Simulation summary

## diamond cubic Si (space group Fd-3m), C on Si's site next to interstitial Cr
HSE results
binding energy (positive if they attract) (C_Si(0) + Cr_i(+1) → C_Si–Cr_i(+1)): -0.21 eV
binding energy (positive if they attract) (C_Si(0) + Cr_i(0) → C_Si–Cr_i(0)): 0.32 eV

## V$_{2}$O$_{5}$ (space group Pnma), Cl$_\text{O}$ center, Wyckoff position 4c at (0.29, 0.25, 0.88)
r2SCAN+rVV10 with HSE06 band edges results
unpaired electrons (charge +1): 0.00
unpaired electrons (charge 0): 1

## KV4O10 (space group Cmcm)
r²SCAN results
volume: 13.2 Å³/atom
experiment: volume = 13.26 Å³/atom (diffraction)

## layered antiperovskite Na$_{4}$OI$_{2}$, (001) facet, outermost layer I, subsurface Na
r²SCAN results
surface energy: 0.11 J/m2

## Mg$_{0.5}$Pd$_{0.5}$F$_{2}$ (space group P4$_{2}$/mnm), random alloy
r²SCAN results
mean sizes of spin moments in atomic spheres (Pd): 1.38 μB
mean sizes of spin moments in atomic spheres (F): 0.05 μB

## BaY$_{2}$Te$_{4}$ (space group Pnma), Zr$_\text{Y}$ center, Wyckoff position 4c at (0.08, 0.25, 0.9)
r2SCAN+rVV10 with HSE06 band edges results
remark: further charges may be stable
transition level above valence band (+1/0): 1.10 eV
transition level below conduction band (+1/0): 0.31 eV

## AgGa$_{2}$AsSe$_{2}$ (space group I$\bar{4}$m2), H$_\text{i}$ center, at the chemical potential limit most favorable to the defect
r2SCAN+rVV10 with HSE06 band edges results
remark: further charges may be stable
formation energy with Fermi level in mid gap: 1.49 eV

## In$_{2}$GeSe (space group I$\bar{4}$2d), (110) facet, outermost layer In, subsurface GeSe, from the bulk band edges
HSE results
electron affinity: 4.65 eV